cubic Sn2ClF3 (P213) by HSE → computed VBM–CBM gap 4.6 eV
LuInO3 (R-3) by HSE → computed VBM–CBM gap 4.5 eV
rhombohedral Mg3(BO3)2 (trimagnesium diborate) (R-3c) by r2SCAN+rVV10 → computed VBM–CBM gap 5.0 eV
Na2SnO2 (Pbca) by HSE → computed VBM–CBM gap 2.8 eV
rhombohedral Sr2SeS (R-3m) by HSE → computed VBM–CBM gap 3.2 eV
YCuZnP2 (P3m1) by HSE → computed VBM–CBM gap 0.5 eV
orthorhombic NbTaHo2C4 (Imma) by r²SCAN (remark: 4f levels left out) → computed VBM–CBM gap 0.0 eV
NbTe4I (C2/c) by HSE → computed VBM–CBM gap 0.8 eV
orthorhombic Ca3LaB3O9 (Amm2) by r²SCAN → computed VBM–CBM gap 4.8 eV
CaHgCl4 (I41/a) by r2SCAN+rVV10 → computed VBM–CBM gap 3.1 eV
rhombohedral CsSbCl6 (caesium hexachloroantimonate) (R-3) by r2SCAN+rVV10 → computed VBM–CBM gap 2.5 eV
YNb3S6 (Cm) by r²SCAN → computed VBM–CBM gap 0.6 eV
Tb2Mg3Si3O12 (I41/acd) by r²SCAN (remark: 4f levels left out) → computed VBM–CBM gap 4.8 eV
Ba(SeH)2 (P-1) by DD-r2SCANH with spin-orbit coupling → computed VBM–CBM gap 5.1 eV
hexagonal AgLaSi (P-6m2) by r²SCAN → computed VBM–CBM gap 0.0 eV
orthorhombic GaMg4Sr (Cmcm) by r²SCAN → computed VBM–CBM gap 0.0 eV
FeNi2P2 (P-4m2) by r²SCAN → computed VBM–CBM gap 0.0 eV
rhombohedral Bi2Au3Na2Rb (R-3m) by HSE → computed VBM–CBM gap 0.3 eV
tetragonal TiK2Si4O11 (I4) by r²SCAN → computed VBM–CBM gap 4.3 eV
tetragonal Au2BaS2 (I41/amd) by HSE → computed VBM–CBM gap 2.5 eV; vs experimental value: band gap 2.49 eV
Sc3B4S (P-6m2) by r²SCAN → computed VBM–CBM gap 0.0 eV
tetragonal BaNa2SbH (P4/mmm) by HSE → computed VBM–CBM gap 0.4 eV
2H-MoTe2 (P63/mmc), start: r²SCAN by GW (G₀W₀@r2SCAN) → computed VBM–CBM gap 1.0 eV; vs experimental value: band gap 1.0 eV (2H, bulk, indirect)
BeTh(BO3)2 (C2/c) by HSE → computed VBM–CBM gap 7.1 eV